DFT results

ordered Mg0.5Hg0.5Se in R3m by LDA => computed E_g 0.2 eV
ZnSnS2 in P4mm by PBEsol => mean Fermi speed 4.383 10⁵ m/s
anti-NiAs-type NbN by rSCAN => DOS within ~0.2 eV of E_F 0.306 states/eV per atom
ZrTa5C6 in P2/m, -3% biaxial strain in the (001) plane by PBEsol => lattice parameter a 5.316 Å, b lattice parameter 3.071 Å, cell parameter along the c axis 7.924 Å, ρ 13.71 g cm⁻³, mean distance to the closest neighbouring atom 2.196 Å, d_min(Ta–first shell) 2.181 Å
cubic SrTiO3, +1.6% uniaxial strain along [110] by GW (G0W0 from PBE) => computed E_g 3.2 eV; vs observed: unstrained SrTiO3 (Pm-3m): band gap 3.2 eV (bulk)
ScLuAl2O6 in R3 by MACE-MPA-0 (machine-learned potential) => K_0 188 GPa
MgZnO2 in R-3m, +1.2% shear strain between [11-20] and [1-100] by PBEsol => computed minimum direct band gap 2.087 eV; vs observed: MgZnO2 (alloy, P63mc): band gap 4.5 eV (film)
α2-Ti3Al, +1% uniaxial strain along [0001], other dimensions held by r2SCAN+rVV10 => energy relative to the unstrained structure 1.139 meV atom⁻¹, longitudinal stress in uniaxial tension (+) or compression (−) 2.258 GPa
NbVO5 in Cm, -1.6% biaxial strain in the (001) plane by PBEsol => CBM effective mass 1.38 mₑ
SC16 GaAs, +3% biaxial strain in the (111) plane, other dimensions held by Tersoff (force field) => energy relative to the unstrained structure 13.65 meV atom⁻¹, mean in-plane stress (negative in compression) 4.236 GPa
Al3P2As in Imm2 by PET-OMat-S (machine-learned potential) => enthalpy of formation -0.6 eV/atom
ZnTe in P63mc, -2% biaxial strain in the (0001) plane by PBEsol => computed E_g 1.3 eV; vs observed: unstrained ZnTe (sphalerite, F-43m): band gap 2.2 eV